Ti3VC2N2 (R3m, no. 160) was studied in DFT-PBEsol, where its lattice parameter a equals 2.981 Å, its unit-cell parameter c equals 29.13 Å, its D_calc equals 5.479 g cm⁻³, its average nearest-neighbor distance equals 2.093 Å, its shortest Ti–neighbor distance in the first coordination shell equals 2.079 Å and its distance from titanium to the furthest atom in its first coordination sphere equals 2.134 Å.
Experimentally, Lu3Co11B4 (P6/mmm) has a = 4.982, c = 9.867 Å (Ce3Co11B4 type, 298 K). Within DFT-PBE, Lu3Co11B4 (P6/mmm, no. 191) is found to have a lattice parameter a of 4.968 Å and a unit-cell parameter c of 9.720 Å.
Within PBE+U, CaNi4O6 (Cmcm, no. 63) is found to have a lattice parameter a of 3.032 Å, a b-axis length of 9.850 Å and a unit-cell parameter c of 14.98 Å.
Experiment gives unstrained NbN (phase not stated) a density of 8.4 g/cm³ (298 K). Experiment gives unstrained NbN (δ (NbN II), hexagonal, P63/mmc) a = 2.968, c = 5.535 Å (X-ray powder diffraction). Within DFT-r2SCAN, delta′-NbN (P63/mmc) (+3% biaxial strain in the (0001) plane) is found to have a lattice parameter a of 3.058 Å, a unit-cell parameter c of 5.501 Å, a D_calc of 7.969 g cm⁻³, an average nearest-neighbor distance of 2.238 Å, a shortest N–neighbor distance in the first coordination shell of 2.238 Å and a distance from nitrogen to the furthest atom in its first coordination sphere of 2.238 Å.
AlSbP2Br2 (P2/m, no. 10) (at 2 GPa) was studied in DFT-PBEsol, where its lattice parameter a equals 4.600 Å, its b-axis length equals 3.839 Å, its unit-cell parameter c equals 7.662 Å, its D_calc equals 4.597 g cm⁻³, its average nearest-neighbor distance equals 2.447 Å and its shortest P–neighbor distance in the first coordination shell equals 2.115 Å.
Within DFT-PBEsol, PtPd3Ni2Si3 (Amm2, no. 38) is found to have a lattice parameter a of 3.521 Å, a b-axis length of 10.58 Å, a unit-cell parameter c of 6.273 Å, a D_calc of 10.18 g cm⁻³, an average nearest-neighbor distance of 2.358 Å and a shortest Pt–neighbor distance in the first coordination shell of 2.376 Å.
Within DFT-PBE, HfMoO5 (Pm) (+3% uniaxial strain along [100]) is found to have a lattice parameter a of 4.083 Å, a b-axis length of 3.790 Å, a unit-cell parameter c of 6.491 Å, a D_calc of 5.950 g cm⁻³, an average nearest-neighbor distance of 1.885 Å and a shortest O–neighbor distance in the first coordination shell of 1.784 Å.
Cu3TaAs2I2 (Cmm2, no. 35) (at 3 GPa) was studied in DFT-PBEsol, where its lattice parameter a equals 7.999 Å, its b-axis length equals 7.872 Å, its unit-cell parameter c equals 5.651 Å, its D_calc equals 7.235 g cm⁻³, its average nearest-neighbor distance equals 2.428 Å and its shortest As–neighbor distance in the first coordination shell equals 2.355 Å.
Within DFT-PBE, ScInN2 (P4/mmm) is found to have a lattice parameter a of 3.255 Å, a unit-cell parameter c of 4.655 Å, a D_calc of 6.323 g cm⁻³ and an average nearest-neighbor distance of 2.301 Å.
Within DFT-r2SCAN, CoNiTi2O6 (R3, no. 146) (+2.4% strain applied along the [0001] axis) (remark: not the ground state) is found to have a lattice parameter a of 5.013 Å, a unit-cell parameter c of 14.11 Å, a D_calc of 5.020 g cm⁻³, an average nearest-neighbor distance of 1.903 Å, a shortest O–neighbor distance in the first coordination shell of 1.865 Å and a distance from oxygen to the furthest atom in its first coordination sphere of 2.172 Å.
RuCoNiSi6 (I4mm, no. 107) was studied in DFT-PBEsol, where its lattice parameter a equals 3.790 Å, its unit-cell parameter c equals 16.75 Å, its D_calc equals 5.346 g cm⁻³ and its average nearest-neighbor distance equals 2.322 Å.
Experimentally, Pt (Fm-3m) has a = 3.92 Å (fcc) and a density of 21.5 g/cm³ (fc cubic, 293 K). Pt (Fm-3m) was studied in DFT (LDA), where its lattice parameter a equals 3.889 Å, its D_calc equals 22.02 g cm⁻³ and its average nearest-neighbor distance equals 2.750 Å.
Experimentally, BP (F-43m) has a = 4.538 Å (zinc blende, single crystal, 100 K, single-crystal XRD) and a density of 2.97 g/cm³ (sphalerite, theoretical (X-ray) density). Within DFT-PBE, c-BP is found to have a lattice parameter a of 4.548 Å, a D_calc of 2.949 g cm⁻³, an average nearest-neighbor distance of 1.970 Å, a shortest B–neighbor distance in the first coordination shell of 1.970 Å and a distance from boron to the furthest atom in its first coordination sphere of 1.970 Å.
As measured, CuInSe2 (I-42d) has a = 5.784, c = 11.622 Å (300 K, powder X-ray diffraction) and a density of 5.75 g/cm³. chalcopyrite CuInSe2 (I-42d) was studied in DFT-PBEsol, where its lattice parameter a equals 5.766 Å, its unit-cell parameter c equals 11.61 Å, its D_calc equals 5.790 g cm⁻³ and its average nearest-neighbor distance equals 2.453 Å.
Sr2NbTiO6 (P4/mmm, no. 123) was studied in DFT-PBE, where its lattice parameter a equals 4.007 Å, its unit-cell parameter c equals 8.007 Å, its D_calc equals 5.322 g cm⁻³ and its average nearest-neighbor distance equals 2.149 Å.
Cu2SeTe (P-6m2) was studied in DFT-PBEsol, where its lattice parameter a equals 3.998 Å, its unit-cell parameter c equals 5.226 Å, its D_calc equals 7.659 g cm⁻³, its average nearest-neighbor distance equals 2.588 Å, its shortest Te–neighbor distance in the first coordination shell equals 2.675 Å and its distance from tellurium to the furthest atom in its first coordination sphere equals 2.675 Å.
Experiment gives WO2 (monoclinic, P21/c) a density of 10.8 g/cm³ (298 K). rutile WO2 was studied in DFT-PBEsol, where its lattice parameter a equals 4.955 Å, its unit-cell parameter c equals 2.670 Å, its D_calc equals 10.94 g cm⁻³, its average nearest-neighbor distance equals 1.964 Å, its shortest O–neighbor distance in the first coordination shell equals 1.964 Å and its distance from oxygen to the furthest atom in its first coordination sphere equals 2.038 Å.
Within DFT-r2SCAN, Sn3SiC2 (P3m1) (at 0.5 GPa) is found to have a lattice parameter a of 3.258 Å, a unit-cell parameter c of 12.35 Å, a D_calc of 5.970 g cm⁻³, an average nearest-neighbor distance of 2.125 Å and a mean first-shell distance at the Sn site of 2.423 Å.
Within rev-vdW-DF2, SnSi2CGe2 (P3m1) is found to have a lattice parameter a of 3.208 Å, a unit-cell parameter c of 12.32 Å, a D_calc of 5.023 g cm⁻³ and an average nearest-neighbor distance of 2.243 Å.
In2GeSiO7 (Cm, no. 8) was studied in DFT-PBEsol, where its lattice parameter a equals 6.600 Å, its b-axis length equals 8.771 Å, its unit-cell parameter c equals 4.848 Å, its D_calc equals 5.351 g cm⁻³, its average nearest-neighbor distance equals 1.764 Å and its conventional-cell β equals 102.0 °.
TaNb2N3 (P-6m2, no. 187) ((0001) biaxial strain, ε = +2.25%) was studied in DFT-PBEsol, where its lattice parameter a equals 2.997 Å, its unit-cell parameter c equals 8.521 Å, its D_calc equals 10.24 g cm⁻³, its average nearest-neighbor distance equals 2.235 Å, its shortest Ta–neighbor distance in the first coordination shell equals 2.234 Å and its distance from tantalum to the furthest atom in its first coordination sphere equals 2.234 Å.
Fe2Co3Cu3 (P4mm, no. 99) was studied in DFT-PBEsol, where its lattice parameter a equals 3.556 Å, its unit-cell parameter c equals 6.944 Å, its D_calc equals 9.063 g cm⁻³ and its average nearest-neighbor distance equals 2.442 Å.
Y2Sc2InN5 (C2/m, no. 12) was studied in DFT-PBEsol, where its lattice parameter a equals 10.99 Å, its b-axis length equals 3.320 Å, its unit-cell parameter c equals 8.056 Å, its D_calc equals 5.897 g cm⁻³ and its average nearest-neighbor distance equals 2.276 Å.
Within rev-vdW-DF2, ordered GeS0.25Se0.75 (Pm, no. 6) (-1% strain applied along the [010] axis) is found to have a lattice parameter a of 4.413 Å, a b-axis length of 3.805 Å, a unit-cell parameter c of 10.92 Å, a D_calc of 5.065 g cm⁻³, an average nearest-neighbor distance of 2.539 Å and a shortest S–neighbor distance in the first coordination shell of 2.438 Å.